With DFT-LDA, we obtain for trigonal CNTiW (space group P3m1) a mean atomic volume of 9.8 Å^3/atom. With DFT-LDA, we obtain for monoclinic Al₃Bi₂SbV₃ (space group C2) a mean atomic volume of 17.1 Å^3/atom. Calculations on InGaSeTe (space group P3m1) with DFT-LDA yield a mean atomic volume of 28.1 Å^3/atom. Calculations on wolframite-type ScNbO4 (space group P2/c) with DFT (PBEsol) yield a mean atomic volume of 11.5 Å^3/atom. Calculations on orthorhombic CoNiPd₂Si₈ (space group Pmmm) with DFT (r2SCAN) yield a mean atomic volume of 14.2 Å^3/atom. Calculations on tetragonal FeMnNi (space group I4mm) with MEAM (force field) (remark: not the ground state) yield a mean atomic volume of 11.8 Å^3/atom. With MACE-MPA-0 (machine-learned potential), we obtain for monoclinic Cd₂Hg₂MgTe₆Zn (space group C2) a mean atomic volume of 35.3 Å^3/atom. With DFT (PBEsol), we obtain for orthorhombic CeSi (space group Pnma) a mean atomic volume of 22.3 Å^3/atom. As measured, it has a volume of 24.42 Å³/atom (diffraction).